Calculated properties

According to DFT-HSE06, Bi1 Hf2 Na1 O6 [R3] (on the lattice of NaBiTi2O6) has a calculated min. direct gap of 3.833 eV.

At the SevenNet-l3i5 (machine-learned potential) level, SnSi5Ge6 [P3m1] (+3% biaxial strain in the (0001) plane) shows a strain energy per atom of 16.42 meV atom⁻¹ and a mean in-plane stress (negative in compression) of 3.591 GPa.

According to DFT-PBE, Bi1 O6 Pb2 Ta1 [Amm2] (+2.4% biaxial strain in the (001) plane) has an a-axis length of 8.305 Å, a unit-cell edge length b of 6.547 Å, a length of lattice vector c of 6.596 Å, a density ρ of 8.338 g/cc, an average nearest-neighbor distance of 2.094 Å and a minimum distance from Ta to its nearest neighbors of 1.846 Å.

According to BLYP+U, F2 Fe1 O2 Sb1 [C2/c] (+2% biaxial strain in the (100) plane) has a maximum atom-resolved spin moment of 4.384 μ_B.

According to DFT-r2SCAN, InS (indium monosulfide) [Pnnm] has an a-axis length of 4.715 Å, a unit-cell edge length b of 10.65 Å, a length of lattice vector c of 3.962 Å, a density ρ of 4.903 g/cc, an average nearest-neighbor distance of 2.525 Å and a minimum distance from In to its nearest neighbors of 2.525 Å. Measurements on InS (Pnnm) find a = 4.443, b = 10.642, c = 3.94 Å (diffraction, on the paper's own axes) and a density of 5.2 g/cm³ (orthorhombic, 298 K).

At the DFT-PBEsol level, Sc2Ti2O7 [C2/m] (-0.75% uniaxial strain along [100]) shows a calculated min. direct gap of 3.763 eV.

At the LAK level, double perovskite BYNO (+2% biaxial strain in the (111) plane) shows a calculated energy band gap of 3.28 eV. In the lab, unstrained Ba2YNbO6 (Fm-3m) shows a band gap of 3.8 eV (powder, diffuse reflectance).

At the DFT (LDA) level, MoReS4 [P-6m2] (at 0.5 GPa) shows a calculated energy band gap of 0.00 eV.

According to PET-OMAD-S (machine-learned potential), orthorhombic PtSi [Pnma] has a cell volume per atom of 14.9 Å³ per atom. Experimentally, it has a volume of 14.95 Å³/atom (diffraction).

At the HSE06@PBE level, ordered PbS₀.₅Se₀.₅ [R-3m] shows a calculated min. direct gap of 0.590 eV. When PbS0.5Se0.5 (alloy, Fm-3m) is measured, the band gap is 0.33 eV (300 K).

At the DFT (LDA) level, Al2 Ni1 Rh1 [P4/mmm] (remark: doubtful: it includes the strain energy of another functional's geometry) shows a ΔE_f of -0.85 eV atom⁻¹.

According to PBE+D3(BJ), W2MoS5Se [Cm] has an a-axis length of 12.33 Å, a unit-cell edge length b of 3.178 Å, a length of lattice vector c of 9.545 Å, a density ρ of 7.299 g/cc, an average nearest-neighbor distance of 2.416 Å and a ∠(a, c) of the conventional cell of 121.3 degrees.

According to DFT-PBE, α-PbO2-type stannic oxide [Pbcn] has a calculated min. direct gap of 1.141 eV. In experiments on SnO2 (Pbcn), the band gap is 3.74 eV (film, optical transmission).

According to DFT-PBE, AlAsO4 [I-4] (remark: without LO-TO splitting) has a highest optical phonon frequency at Γ of 929 cm-1.

According to DFT-PBEsol, Co1 Ni1 Ru1 Si6 [P3m1] (+1% uniaxial strain along [1-100]) has a calculated energy band gap of 0.00 eV.

At the PET-OMat-S (machine-learned potential) level, Hf3Si3N8 [R3] shows a G_H of 78.69 GPa, a Young's modulus (Voigt–Reuss–Hill average) of 202.8 GPa, a second-order elastic constant C11 of 231.7 GPa, a second-order elastic constant C12 of 96.42 GPa, a second-order elastic constant C13 of 111.8 GPa and a second-order elastic constant C33 of 377.2 GPa.